DFT results

luzonite-type In₀.₂₅Ga₀.₇₅As; LDA; cell volume per atom 23.3 Å³ per atom
TiNbO₄ in Cmmm, orthorhombic; MACE-MPA-0 (machine-learned potential); cell volume per atom 11.5 Å³ per atom
SnPbSi4C2Ge4 in Cm; r2SCAN; cell volume per atom 19.6 Å³ per atom
TaMo in Pm-3m; revPBE; cell volume per atom 17.0 Å³ per atom
SC16 AlAs; MACE-MPA-0+D3(BJ) (machine-learned potential); cell volume per atom 21.0 Å³ per atom [measured: AlAs (F-43m): volume 22.67 Å³/atom (diffraction)]
In₂AlAs₃ in I4̄m2, tetragonal; PBEsol; cell volume per atom 26.3 Å³ per atom
ordered Sn₀.₁₂₅Si₀.₃₇₅Ge₀.₅ in I4̄2m, tetragonal; PET-OMAD-S (machine-learned potential); cell volume per atom 22.8 Å³ per atom
ZrSiO₄ in P2, monoclinic; SevenNet-0 (machine-learned potential); cell volume per atom 16.5 Å³ per atom [measured: ZrSiO4 (I41/amd): volume 10.90 Å³/atom (diffraction)]
Li₂ZnCdAs₂ in P4̄m2, tetragonal; PBE+D3(BJ)+U; cell volume per atom 18.2 Å³ per atom
ordered InSb₀.₅As₀.₅ in P4̄m2, tetragonal; PBE; cell volume per atom 32.9 Å³ per atom
NbBr₄ in C2/m, monoclinic; r²SCAN+D3(BJ)-ATM; cell volume per atom 29.3 Å³ per atom [measured: volume 28.93 Å³/atom (298 K, diffraction)]
Co₂C in Pnnm, orthorhombic; LDA; cell volume per atom 8.6 Å³ per atom [measured: volume 9.38 Å³/atom (diffraction)]
Na2TiWO6 in R3; PBEsol; cell volume per atom 11.2 Å³ per atom
InGa₂PAs₂ in Cm, monoclinic; PBEsol; cell volume per atom 23.5 Å³ per atom
wolframite-type ScTaO₄; LDA; cell volume per atom 11.3 Å³ per atom
chalcopyrite MgSiAs₂ in I4̄2d, tetragonal; PET-OMAD-S (machine-learned potential); cell volume per atom 23.4 Å³ per atom